Calculated properties

Q: What does PBEsol+D3(BJ) give for the (11-20) face of trigonal ordered Cd0.5Hg0.5Se0.5Te0.5 [P3m1] (11.4 Å film)?
A: The computed minimum direct energy gap is 0.985 eV.

Task: estimate the hybrid DFT (HSE06) result for the (100) face of orthorhombic In2GaAs2Sb [Imm2] (8.8 Å film).
Answer: computed minimum direct energy gap 1.495 eV

Task: estimate the DFT (PBE) result for rhombohedral BiAlO3 [R3c].
Answer: computed minimum direct energy gap 3.060 eV

Task: estimate the PBE0@PBE result for a 2D sheet of monoclinic ordered W0.5Mo0.5Te2 [C2/m] (2 layers).
Answer: computed minimum direct energy gap 2.137 eV

Task: estimate the HSE06@PBE result for a 2D sheet of hexagonal gallium(II) sulfide [P63mc] (3 layers).
Answer: computed minimum direct energy gap 2.840 eV
In the lab, bulk GaS (P63/mmc) shows a smallest direct gap of 2.83 eV (single crystal, 298 K, peak position, possibly excitonic, reflection peak).

Q: What does HSE06@PBE give for monoclinic ordered GeSe0.5Te0.5 [P21/m]?
A: The computed minimum direct energy gap is 0.544 eV.

Q: What does RPBE give for the (11-20) face of trigonal Ga2AlN3 [P3m1] (6.4 Å film)?
A: The computed minimum direct energy gap is 1.890 eV.
In experiments on Ga2AlN3 (alloy, P63mc), the band gap is 4.09 eV (film, photoluminescence peak).

Task: estimate the RPBE result for the (010) surface of Ga3AlP2As2 [Cm] (5.9 Å film).
Answer: computed minimum direct energy gap 0.509 eV

Q: What does DFT (r2SCAN) give for the (100) surface of HfO2 [P42/nmc] (10.7 Å film)?
A: The computed minimum direct energy gap is 4.358 eV.
As measured, bulk HfO2 (monoclinic, P21/c) has a smallest direct gap of 5.61 eV (powder, 300 K, diffuse reflectance).

Q: What does DFT (PBE) give for the (010) surface of ZnTiMoO6 [Cm] (5.5 Å film)?
A: The computed minimum direct energy gap is 2.158 eV.

Task: estimate the PBE+D3(BJ) result for tetragonal zinc sulfide [P42/mnm].
Answer: computed minimum direct energy gap 2.304 eV
As measured, ZnS (sphalerite, F-43m) has a band gap of 3.6 eV.

Q: What does DFT (r2SCAN) give for rhombohedral ordered PbS0.5Se0.5 [R-3m]?
A: The computed minimum direct energy gap is 0.532 eV.
In the lab, PbS0.5Se0.5 (alloy, Fm-3m) shows a band gap of 0.33 eV (300 K).

Task: estimate the rev-vdW-DF2 result for a 2D sheet of monoclinic indium monoselenide (3 layers).
Answer: computed minimum direct energy gap 1.337 eV
Experimentally, bulk InSe (rhombohedral, R3m) has a smallest direct gap of 1.35 eV.

Q: What does DFT (PBE) give for the (110) face of monoclinic ordered Mg0.8Zn0.2O [C2/m] (8.5 Å film)?
A: The computed minimum direct energy gap is 1.643 eV.

Q: What does DFT (LDA) give for the (100) face of α-cristobalite-like carbon dioxide (8.0 Å film)?
A: The computed minimum direct energy gap is 4.345 eV.

Task: estimate the PBE+D3(BJ) result for a sheet of Nb2SeS3Br4 [Cm] (1 layer).
Answer: computed minimum direct energy gap 1.389 eV

Task: estimate the HSE06@PBE result for a 2D sheet of monoclinic ordered Hf0.5Zr0.5Se2 [P21/m] (1 layer).
Answer: computed minimum direct energy gap 1.284 eV

Task: estimate the DFT (PBE) result for beta-silicon nitride.
Answer: computed minimum direct energy gap 4.440 eV
As measured, Si3N4 (cubic spinel, Fd-3m) has a band gap of 4.8 eV (powder, soft X-ray absorption and emission spectroscopy).

Task: estimate the hybrid DFT (HSE06) result for a 2D sheet of rhombohedral BiSbTe3 [R3m] (1 layer).
Answer: computed minimum direct energy gap 1.385 eV

Q: What does DFT (PBE) give for rhombohedral AlGaO3 [R3c]?
A: The computed minimum direct energy gap is 4.260 eV.
Measurements on AlGaO3 (alloy, R-3c) find a band gap of 6.45 eV (film, XPS energy-loss onset).

Task: estimate the PBE+D3 result for a sheet of Sb4S3Se3 [P2/m] (1 layer).
Answer: computed minimum direct energy gap 0.826 eV
In experiments on Sb4S3Se3 (alloy, Pnma), the band gap is 1.33 eV (nanostructure, optical absorption).

Task: estimate the DFT (PBE) result for the (010) surface of Ta2O5 [Pmmn] (13.1 Å film).
Answer: computed minimum direct energy gap 2.052 eV
In the lab, bulk Ta2O5 (Amm2) shows a band gap of 4.0 eV (powder, diffuse reflectance).

Task: estimate the HSE06@PBE result for the (001) face of trirutile-type magnesium tantalate (9.2 Å film).
Answer: computed minimum direct energy gap 4.594 eV
Experimentally, bulk MgTa2O6 (P42/mnm) has a band gap of 4.28 eV (absorption edge in optical transmission).

Task: estimate the optB88-vdW result for 2H-tungsten ditelluride.
Answer: computed minimum direct energy gap 0.884 eV